Computed values

When HfNiSi2 (P4/nmm) is calculated with r²SCAN, the electronic density of states near the Fermi level (within about 0.4 eV) is 0.574 states/eV per atom.
We ran optB88-vdW on a sheet of ordered Hf0.2Zr0.8Se2 (C2/m, #12) (1L nanosheet) and found that its VBM depth below vacuum is 5.88 eV.
When a (001) film of W-Pd compound WPd4 (with a thickness of about 8 Å) is calculated with r²SCAN, the electronic density of states near the Fermi level (within about 0.2 eV) is 0.796 states/eV per atom.
When CaCo2As2 (calcium cobalt arsenide) (P4/nmm, #129) is calculated with PBEsol, the electronic density of states near the Fermi level (within about 0.2 eV) is 0.617 states/eV per atom, the spin polarisation near the Fermi level is 10.83 % and the max. atomic spin moment ms is 0.528 Bohr magnetons. Experiment gives CaCo2As2 (I4/mmm) an ordered moment of 0.37 μB (for Co, 10 K, saturation magnetisation).
We ran PBEsol on BaNiZnGe2 (barium nickel zinc germanide) (F222, #22) and found that its electronic density of states near the Fermi level (within about 0.4 eV) is 0.565 states/eV per atom, its Voigt–Reuss–Hill shear modulus is 26.06 GPa, its Hill-averaged Young's modulus is 69.35 GPa, its ν (Hill average) is 0.331, its longitudinal wave velocity of the polycrystalline aggregate is 3.868 km s⁻¹ and its transverse wave speed cT in a polycrystalline solid is 1.945 km s⁻¹.
When Mo substituting for Nb in RbNbAsO5Cl (P4/nmm) (1 in 4) is calculated with vdW-DF-cx, the calculated energy separation between the highest filled and lowest empty states is 0.765 eV.
When Cu2VS4 (copper vanadium sulfide) (P-42m, #111) is calculated with rVV10, the enthalpy of formation is -0.60 eV per atom.
We ran r²SCAN on Au substituting for Co in Hf-Co-Al compound HfCo2Al5 (I4/mmm, #139) (1 out of 8) and found that its lattice parameter a is 3.963 Å, its unit-cell edge length c is 14.66 Å, its average nearest-neighbor distance at the 12-coordinate dopant site is 2.665 Å and its change in average atomic volume is 1.926 %.
When the (10-10) surface plane of Hg-Bi compound HgBi2 (P-3m1, #164) (11.7-Å-thick slab) is calculated with r²SCAN, the workfunction is 4.25 eV.
We ran r2SCAN-L on the Ca-Pd-Ni-Al compound CaPdNiAl5 (Imm2, #44) and found that its electronic density of states near the Fermi level (within about 0.4 eV) is 0.348 states/eV per atom.
We ran HSE06+D3 on a sheet of ZrPt2S2Se4 (Cm, #8) (1L nanosheet) and found that its calculated bandgap is 1.58 eV.
We ran PET-OMat-S (machine-learned potential) on the Fe-Co-Ni compound FeCoNi4 (P3m1, #156) and found that its bulk elastic modulus is 178 GPa.
We ran SevenNet-0 (machine-learned potential) on MnCo2Ge (manganese cobalt germanide) (I4/mmm, #139) and found that its Voigt–Reuss–Hill shear modulus is 16.32 GPa, its Hill-averaged Young's modulus is 47.49 GPa, its single-crystal elastic constant C11 is 216.0 GPa, its single-crystal elastic constant C12 is 136.2 GPa, its single-crystal elastic constant C13 is 173.9 GPa and its single-crystal elastic constant C33 is 181.5 GPa.
When a (010)-oriented gadolinium disilicate surface (P21/c, #14) (16.5-Å-thick slab) is calculated with r²SCAN, the net spin moment is 1.27 μ_B/atom.
We ran r²SCAN on Ca3Ir2B (calcium iridium boride) (C2/c, #15) and found that its shortest interatomic contact is 1.953 Å.
We ran optPBE-vdW on a neutral La monovacancy in ordered LaZn2Sn0.5Ge1.5 (P-4m2, #115) (relative to the pure elements, supercell of 30 atoms) (remark: doubtful: it includes the strain energy of another functional's geometry) and found that its formation enthalpy is 2.19 eV.
We ran LDA on Pd6AgZn2 (Fmmm) and found that its electronic density of states near the Fermi level (within about 0.2 eV) is 0.566 states/eV per atom.
We ran r²SCAN on Si substituting for Al (next to 6 Al, 2 Cu, 2 Ti and 2 W) in Ti-W-Cu-Al compound Ti2WCuAl8 (Amm2, #38) (1 out of 24) and found that its electronic density of states near the Fermi level (within about 0.4 eV) is 0.424 states/eV per atom.
When La substituting for Eu in EuFe2Si2 (I4/mmm) (1 in 5) is calculated with PBEsol, the electronic density of states near the Fermi level (within about 0.4 eV) is 1.718 states/eV per atom, the spin polarisation near the Fermi level is 59.48 %, the net μ_spin per cell is 24.23 Bohr magnetons and the max. atomic spin moment ms is 6.592 Bohr magnetons.
When Cu substituting for Mg in CaMgS2O8 (P-3m1) (1 in 6) is calculated with HSE06 (remark: doubtful: it includes the strain energy of another functional's geometry), the substitution energy E_sub is 5.56 eV.
We ran WC on a (001)-oriented AgPbAsS3 surface (P21/c, #14) (3.6-Å-thick slab) and found that its VBM depth below vacuum is 5.02 eV.
When RbLiCl2 (Cmcm) is calculated with HSE06, the average volume per atom is 27.3 Å³/atom.
We ran r²SCAN on Na substituting for Sr in ordered Sr0.125Ca0.875 (Fm-3m, #225) (1 out of 4) and found that its substitution energy E_sub is 0.17 eV.
We ran r²SCAN on GdAgSi (gadolinium silver silicide) (P-62m, #189) and found that its bulk elastic modulus is 91 GPa.
When Hf3ZrN (Pm-3m) is calculated with HISS, the calculated bandgap is 0.00 eV.
We ran PET-OMAD-S (machine-learned potential) on Br substituting for S in V5S4 (I4/m) (1 in 12) and found that its substitution energy E_sub is 2.23 eV.
When YPd2Al3 (P6/mmm) is calculated with r2SCAN+rVV10, the electronic density of states near the Fermi level (within about 0.4 eV) is 0.390 states/eV per atom.
When a (110)-oriented Zn2OS surface (I-42d, #122) (8.7-Å-thick slab) is calculated with HSE12, the calculated bandgap is 3.28 eV. Measurements on ZnO0.5S0.5 (alloy) find a band gap of 2.6 eV (films by pulsed laser deposition and ALD).
We ran LDA on the (110) surface plane of Au-Sn compound AuSn4 (I41/a, #88) (8.8-Å-thick slab) and found that its workfunction is 4.15 eV.
We ran LDA on the (11-20) surface of Ga4NP2As (P3m1) (9.3 Å film) (remark: doubtful: the cells may differ in a second way, such as a distortion that only some of them made, so their differences needn't come from the stated change) and found that its E_vac − E_CBM is 4.20 eV.
We ran PET-OMat-S (machine-learned potential) on Au substituting for Rh in Ta-Nb-Mo-Rh compound TaNbMoRh (F-43m, #216) (1 out of 8) and found that its substitution energy E_sub is 1.23 eV.
When the (110) surface plane of Nb-Co-Al compound NbCo4Al5 (P4/mmm, #123) (8.0-Å-thick slab) is calculated with optB86b-vdW (remark: doubtful: it includes the strain energy of another functional's geometry), the specific surface energy is 2.36 J/m2.